Simulation summary

cubic ordered BaZr0.5Ti0.5O3 in Fm-3m, uniaxial strain ∥ [001]: +1%, transverse dimensions constant; DFT (PBEsol); theoretical band gap 2.29 eV; vs experimental value: unstrained BaZr0.5Ti0.5O3 (alloy, Pm-3m): band gap = 3.3 eV (diffuse reflectance)
trigonal ordered Cd0.75Zn0.25Se in P3m1, (0001) biaxial strain, ε = -2.25%; HSE06@PBE; theoretical band gap 1.44 eV
Nb in Im-3m, +1.5% biaxial strain in the (001) plane; DFT (PBE); theoretical band gap 0.00 eV; vs experimental value: unstrained Nb (Im-3m): band gap = 0 eV (a metal, no gap)
monoclinic TiPtPd2Si4 in Pm, uniaxial strain ∥ [010]: -3%, transverse dimensions constant; DFT (PBEsol); theoretical band gap 0.00 eV
orthorhombic TiF2Cl2 in Cmmm; rev-vdW-DF2; theoretical band gap 1.15 eV
Cu3Se2 in P-421m; PBE+D4; theoretical band gap 0.00 eV
trigonal MgZn5Se3Te3 in P3m1, +3.38% shear, axes [11-20] and [0001]; HSE06@PBE; theoretical band gap 1.53 eV
orthorhombic calcium zirconate (CaZrO3) in Pnma; HSE06@PBE; theoretical band gap 6.09 eV
wurtzite cadmium selenide, uniaxial strain ∥ [0001]: -1%; HSE06@PBE; theoretical band gap 1.33 eV; vs experimental value: unstrained CdSe (hexagonal, P63mc): band gap = 1.7 eV
cubic Sb2Sn2O7 in Fd-3m; B3LYP; theoretical band gap 3.62 eV
hexagonal LiMg2 in P63/mmc, uniaxial strain ∥ [0001]: +2%; DFT (PBE); theoretical band gap 0.00 eV
BeCdNCl in P3m1, at 5 GPa; GW (G0W0 from PBEsol); theoretical band gap 1.28 eV